DFT results

1. TaNbC2 (R-3m): the bands' velocities (r2SCAN, with PBEsol's spin-orbit correction) ħω_p (r2SCAN, incl. any SOC correction) 7.24 eV
2. β-GaS (P6_3/mmc, hexagonal): optB86b-vdW cell volume per atom 21.9 Å³ per atom [experiment: volume 21.57 Å³/atom (diffraction)]
3. ordered ZnTe0.5Se0.5 (R3m, rhombohedral): HSE06+D3 static relative permittivity 9.3
4. Sr2Au3Bi (Pmmn, orthorhombic), (110) face: r2SCAN work function φ 3.43 eV
5. Zn3InO4 (I-42m, tetragonal): r2SCAN ρ 5.95 g/cc, formation energy with respect to competing phases 128 meV atom⁻¹, cohesive energy 3.73 eV per atom, total DOS at the Fermi energy 0.13 per eV per atom
6. BaMg2Sn2 (P4/nmm): r2SCAN spectral bandwidth of optical hyperbolicity 0.24 eV, CIELAB chroma 1, CIE 1976 lightness (L*) 77, a* -1, b* 0.0, lowest of the three principal plasma energies 0.63 eV
7. Zn2TaN3 (Cmc2_1, orthorhombic): DD-RSH-CAM with spin-orbit coupling offset of the lowest direct gap above the band gap calculated with DD-RSH-CAM 0.04 eV
8. Bi2Ir2O7 (Fd-3m), (100) surface: r2SCAN work function φ 4.74 eV
9. stannite CuZn2InS4 (I-42m), temperature: 300, mass of: Zn, mass: 18.5: Boltzmann equation in r2SCAN, with Zn's mass set to 18.5 Tr(κph)/3 at T = 300 K from the phonon Boltzmann equation at the r2SCAN level, with one atomic species assigned a different mass 12.27 W/m·K, maximum directional κL at 300 K from the r2SCAN phonon Boltzmann transport equation with one element's mass modified 13.19 W/m·K, κ_lat along the lowest-conductivity axis (T = 300 K, BTE, r²SCAN, mass of one atomic species changed) 10.44 W/m·K, ratio of κph along the most conductive direction to that along the least conductive at 300 K with one element assigned a different mass (Boltzmann transport, r²SCAN meta-GGA) 1.26, direction-averaged κL at 300 K without isotope scattering (r2SCAN phonon BTE, modified atomic mass for one element) 12.39 W/m·K, mean relative phonon linewidth at 300 K (BTE, r2SCAN, one element's mass changed) 1.64 %
10. Ca2LuRuO6 (P21/c): r2SCAN reflectance at a wavelength of 58.4 nm from time-dependent density functional theory 5.65 %, reflectance at a wavelength of 30.4 nm from time-dependent density functional theory 3.8 %, 1/α at 58.4 nm (TDDFT) 10.0 nm, 1/α at 30.4 nm (TDDFT) 9.2 nm
11. Sr3Al2Sn2 (Immm, orthorhombic): r2SCAN+rVV10, with independent particles optical constant k of the film at 248 nm 2.07, Re(ñ) of the film at 248 nm 1.27
12. BaNdAl3O7 (Cmm2, orthorhombic): HSE06 (remark: 4f levels left out) calculated bandgap energy 5.98 eV
13. RbCuO2 (Cmcm, orthorhombic): AMSET without the carriers' screening of phonons (r2SCAN's bands fitted to HSE06's, with spin-orbit coupling) ratio of POP to total scattering rate for electrons in the pristine crystal at T = 900 K 97 %, n-type power factor anisotropy at 900 K (AMSET, best-axis peak over worst-axis value at the same doping) 121.2, maximum n-type power factor along the best axis at 900 K (AMSET) 14.6 μW/(cm K²), σ (AMSET, ne = 10¹⁹ cm⁻³, T = 900 K) 1 S/cm, electron drift mobility μ computed using AMSET at a carrier density of 10¹⁹ cm⁻³ and 900 K 1 cm² V⁻¹ s⁻¹
14. HfGeTe4 (Cmc2_1, orthorhombic): HSE06 calculated minimum direct energy gap 0.92 eV
15. Ti4Rh3 (I4/mmm, tetragonal): r2SCAN ΔHf -0.72 eV per atom
16. Nb4SnC2 (Cmcm, orthorhombic): r2SCAN shear modulus 81 GPa, Young's modulus 215 GPa
17. NbSiO4 (I4_1/amd, tetragonal), (100) face: r2SCAN IP 4.29 eV
18. RePt2 (Immm): r2SCAN ρ 21.50 g/cc, formation energy with respect to competing phases 51 meV atom⁻¹, cohesive energy 6.34 eV per atom, total DOS at the Fermi energy 0.58 per eV per atom
19. luzonite-type In0.75Ga0.25As (P-43m, cubic), gap: own, wavelength: 193, period: 100, width: 30, height: 150: Meep, on r2SCAN with the gap of VASP's r2SCAN+rVV10 extinction ratio of the wire grid at 193 nm 16.5 dB, wire-grid polarizer transmittance at 193 nm 33 %
20. Au2GeO3 (P2_12_12_1, orthorhombic), carriers: electrons: HSE06 minimum eigenvalue of the electron effective mass tensor at the HSE06 level 0.95 m_e, largest principal electron effective mass (HSE06) 5.99 m_e, assured electron DOS mass mde calculated with the HSE06 hybrid functional 2.48 m_e, n-type Fermi surface complexity factor Nv*K* from HSE06 2.2, assured electron Fermi-surface complexity factor Nv*K* at the HSE06 level 2.2, smallest HSE06-calculated vertical energy difference between the electron band and the next band near the CB edge 0.01 eV
21. CdGaAsS (Pmn2_1, orthorhombic): HSE06, on the structure from r2SCAN+rVV10, of the electrons alone, at long wavelengths Δn (HSE06) 0.113, index of refraction calculated with HSE06 2.745
22. Y2Mn5Co12 (R-3m): r2SCAN ΔHf -0.05 eV per atom
23. rhombohedral MoS2: r2SCAN+rVV10 ρ 4.92 g/cc, formation energy with respect to competing phases -257 meV atom⁻¹, cohesive energy 5.02 eV per atom [experiment: density 5.0098 g/cm³ (3R, single crystal); MoS2 (P63/mmc): cohesive energy 5.18 eV per atom]
24. KSmGeSe4 (P2_1, monoclinic): r2SCAN bulk elastic modulus 22 GPa